First-principles data

formula	space group	case	theory	remark	work function [eV]	expt.
Mo4GaSe8	F-43m	(001) surface, 10.1 Å film	GGA-PBEsol	-	4.92	-
TaS2 (tantalum(IV) sulfide)	-	neutral S-on-Ta antisite defect (S_Ta) in a sheet, 36-atom simulation cell	WC	-	5.90	-
WP (tungsten phosphide)	-	(100) surface slab, ~8 Å thick, outermost P replaced by Bi	rSCAN	-	4.54	-
B2V3	P4/mbm	(100) surface plane, 8.5 Å thick	r2SCAN meta-GGA	-	4.12	-
tetragonal Ba-122	I4/mmm	(100) surface plane, 7.9 Å thick	GGA-PBE	doubtful	3.10	BaFe2As2 (122-type iron arsenide, I4/mmm): work function = 1.8 eV ((001) face, photoemission spectroscopy)
C2TaTi	R-3m	(11-20) surface plane, 4.6 Å thick	GGA-PBEsol	-	4.07	-
ScAuGe	F-43m	(110) surface, 6.7 Å film	optB88-vdW	-	4.32	-
AgBiS	Pnma	(010) surface, 8.8 Å film	GGA-PBE	-	4.46	-
RuSeTe	Pmn2_1	(100) surface plane, 3.9 Å thick	RPBE	-	4.51	-
Ge2MnNi2	Cmcm	(001) surface plane, 4.8 Å thick	GGA-PBE	doubtful	4.69	-
EuGe2-type calcium disilicide	-	(11-20) surface plane, 15.5 Å thick	r2SCAN meta-GGA	-	4.01	-
ClLuPSc	R3m	(11-20) surface plane, 3.8 Å thick	GGA-PBEsol	-	3.11	-